## La3VO6 [Cmc2_1]
r2SCAN+U results
shear modulus: 45 GPa
modulus of elasticity: 120 GPa

## ScZr9Al2(201) [P4/mmm]
DFT-r2SCAN results
surface energy γ: 1.73 J/m^2

## Cs2NaAl3F12 [R-3m]
DFT-r2SCAN results
crystallographic density Dx: 3.82 g/cm^3
energy above the convex hull of competing phases: -28 meV/atom
E_coh: 4.99 eV atom⁻¹

## Ti9O2N4(10-13) [P-3c1]
DFT-r2SCAN results
work function Φ: 3.19 eV

## ordered ThAs0.2P0.8 [Immm]
DFT-r2SCAN results
volume: 25.6 A^3/atom

## ordered Ga0.25Al0.75N [Pm]
evGW0 from r2SCAN results
evGW0 direct band gap: 5.73 eV
measured: Ga0.25Al0.75N (alloy, wurtzite, P63mc): band gap 5.25 eV (film, 300 K, deep-UV photoluminescence)

## Bi2NiO6 [P4_2/mnm], double counting: following, bands: r2scan, kelvin: 600
r2SCAN+DMFT at 600 K results
magnetic-ion contribution to the states at the poorer edge of the DMFT gap (0 if there is no gap or a wide band sets it): 0.00 %

## AlTeI [P2_1/c]
DFT-r2SCAN results
formation enthalpy: -0.68 eV atom⁻¹

## Cr5Ga [Cmmm]
DFT-r2SCAN results
crystallographic density Dx: 6.84 g/cm^3
energy above the convex hull of competing phases: 18 meV/atom
E_coh: 3.41 eV atom⁻¹
electronic density of states at the Fermi level N(EF): 0.04 per eV per atom

## GaCrF6 [R-3]
r2SCAN+U results
crystallographic density Dx: 4.21 g/cm^3
energy above the convex hull of competing phases: 1 meV/atom

## β-K2SO4-type cesium selenate
DFT-HSE06 results
computed smallest direct gap: 6.08 eV

## BaSr2Y2Cu2PtO10 [Cm]
r2SCAN+U results
compression modulus: 116 GPa

## MgCu2-type SrAl2(331)
DFT-r2SCAN results
surface energy γ: 0.77 J/m^2

## ferrous oxide (FeO) [C2/c]
r2SCAN+U results
largest atom-resolved magnetic moment: 3.39 μ_B
magnetisation μ0M: 0.00 T
E(lowest non-FM order) − E(FM): -52 meV per magnetic atom
measured: FeO (Fm-3m): ordered moment 4.03 μB (for Fe, for the composition Fe₀.₉₉O, at 8 K, by neutron diffraction, on a powder)

## Sc2CoGe2 [C2/m]
DFT-r2SCAN results
net magnetic moment μ: 0.00 μB/atom

## Mn3Co [Cmcm]
DFT-r2SCAN results
formation enthalpy: -0.11 eV atom⁻¹